Mo3Te4 (space group R-3), +2% uniaxial strain along [0001]
functional: HSE06
volume: 25.9 Å³/atom
lab value: unstrained Mo3Te4 (R-3): volume 24.94 Å³/atom (293 K, diffraction)

OS<sub>2</sub>Y<sub>2</sub> (space group P2<sub>1</sub>/c)
functional: HSE06
volume: 19.1 Å³/atom
lab value: volume 19.20 Å³/atom (293 K, diffraction)

F<sub>6</sub>HfNb (space group Fm-3m), +0.5% biaxial strain parallel to (111)
functional: r2SCAN
volume: 17.7 Å³/atom

Ag<sub>2</sub>O (space group P4<sub>2</sub>/mnm)
functional: SevenNet-l3i5 (machine-learned potential)
volume: 16.5 Å³/atom
lab value: Ag2O (Pn-3m): volume 17.98 Å³/atom (diffraction)

CdCu<sub>2</sub>GeSe<sub>2</sub>Te<sub>2</sub> (space group C2), -1.6% biaxial strain parallel to (010)
functional: PBEsol
volume: 24.9 Å³/atom

ordered In<sub>1.5</sub>Al<sub>0.5</sub>NAs (space group Cm)
functional: PBEsol
volume: 19.4 Å³/atom

Hf4Mo (space group R-3m)
functional: r2SCAN
volume: 20.6 Å³/atom

GeIn<sub>2</sub>O<sub>6</sub>Zn (space group R3)
functional: sX-LDA
volume: 10.6 Å³/atom

Cu<sub>3</sub>Ga<sub>4</sub>PdY<sub>2</sub> (space group P-4m2)
functional: r2SCAN
volume: 17.1 Å³/atom

Hf2TeSe (space group P-6m2)
functional: BEEF-vdW
volume: 21.4 Å³/atom

hcp Nb (space group P63/mmc)
functional: ADP (force field)
remark: doubtful: it relaxed to a cell whose proportions differ from the given one's by over 8%
volume: 17.2 Å³/atom
lab value: Nb (Im-3m): volume 18.56 Å³/atom (diffraction)

CuIn<sub>3</sub>Sb<sub>2</sub>Se<sub>2</sub> (space group P-4m2)
functional: SG4
volume: 29.0 Å³/atom

Ir<sub>2</sub>O<sub>7</sub>Sb<sub>2</sub> (space group Fd-3m)
functional: r2SCAN
volume: 12.0 Å³/atom

CaCuSr<sub>4</sub> (space group P4/mmm)
functional: r²SCAN+D3(BJ)
volume: 41.9 Å³/atom

Ru4Co2MnNi (space group Amm2)
functional: PBEsol
volume: 11.8 Å³/atom

As<sub>2</sub>CoMo (space group P6<sub>3</sub>/mmc)
functional: LDA
volume: 14.5 Å³/atom